LiIn₃GaP₃TeS in P2, No. 3 / r2SCAN+rVV10 / calculated band gap Eg 1.44 eV
tetragonal PbTeO₃ / DD-RSH-CAM with spin-orbit coupling / calculated band gap Eg 4.18 eV
(SF₃)(BF₄) in P2₁3, No. 198 / hybrid DFT (HSE06) / calculated band gap Eg 8.08 eV
wurtzite GeSi / HSE06 with spin-orbit coupling / calculated band gap Eg 0.89 eV [experiment: Si0.5Ge0.5 (alloy, amorphous): optical gap 1.43 eV (film, hydrogenated a-Si,Ge:H, about 50 at.% Ge, magnetron sputtered, Tauc plot)]
CdGe2Se in Pmm2 / hybrid DFT (HSE06) / calculated band gap Eg 0.45 eV
ScMg₂AlB₈ in P6/mmm, No. 191 / DFT (r2SCAN) / calculated band gap Eg 0.00 eV
Pb2Ta2O7 in Cmc21 / hybrid DFT (HSE06) / calculated band gap Eg 4.02 eV
Na₂Zn₄W₄SiO₁₆F₆ in C2/m, No. 12 / r2SCANh / calculated band gap Eg 4.43 eV
CaGa₂Ge₂As₂ in R3̄m, No. 166 / DD-RSH-CAM with spin-orbit coupling / calculated band gap Eg 0.49 eV
Al₂SiO₅ in Pmmn, No. 59 / DD-r2SCANH / calculated band gap Eg 9.35 eV [experiment: Al2SiO5 (Pnma): band gap 9.1 eV (single crystal, XPS valence edge plus core-level electron energy loss onset)]
SnB₂O₃F₂ in P31m, No. 157 / rev-vdW-DF2 / calculated band gap Eg 4.56 eV [experiment: band gap 5.1 eV (powder, UV-vis reflectance)]
CsTbO₂ in P6₃/mmc, No. 194 / r2SCAN+rVV10 (remark: 4f levels left out) / calculated band gap Eg 3.29 eV
Sc₂Si₄O₁₁ in C2, No. 5 / an optimally tuned hybrid / calculated band gap Eg 8.10 eV
Al₂VO₅ in C2/c, No. 15 / hybrid DFT (HSE06) / calculated band gap Eg 3.21 eV
Cu₂MgO₄ in Fd3̄m, No. 227 / DFT (r2SCAN) / calculated band gap Eg 0.60 eV
GaSi3C3N in Pm / DFT (r2SCAN) / calculated band gap Eg 3.04 eV
rock-salt AgCl in Fm-3m / r2SCAN+rVV10 / calculated band gap Eg 1.42 eV [experiment: band gap 3.25 eV (4.2 K, optical absorption)]
Cu₂GaAlSe₄ in I4̄, No. 82 / DD-RSH-CAM with spin-orbit coupling / calculated band gap Eg 2.35 eV [experiment: CuAl0.5Ga0.5Se2 (alloy): band gap 2.21 eV (single crystal, 10 K, from A exciton series, wavelength-modulated reflectivity)]
AlGe₈Sb in R3m, No. 160 / hybrid DFT (HSE06) / calculated band gap Eg 0.31 eV
RbInTe2 in I4/mcm / GW (G₀W₀@r2SCAN) / calculated band gap Eg 2.34 eV
Tl₂In₁₀Sn₃Te₁₉ in C2, No. 5 / hybrid DFT (HSE06) / calculated band gap Eg 1.53 eV
Pb₄Hf₃TiO₁₂ in Pc, No. 7 / hybrid DFT (HSE06) / calculated band gap Eg 3.58 eV
MgMoO₄ in P1̄, No. 2 / DD-r2SCANH with spin-orbit coupling / calculated band gap Eg 8.17 eV [experiment: MgMoO4 (C2/m): band gap 4.97 eV (single crystal, optical absorption edge)]
RhPO₄ in Cmcm, No. 63, start: r²SCAN / GW (G₀W₀@r2SCAN) / calculated band gap Eg 2.74 eV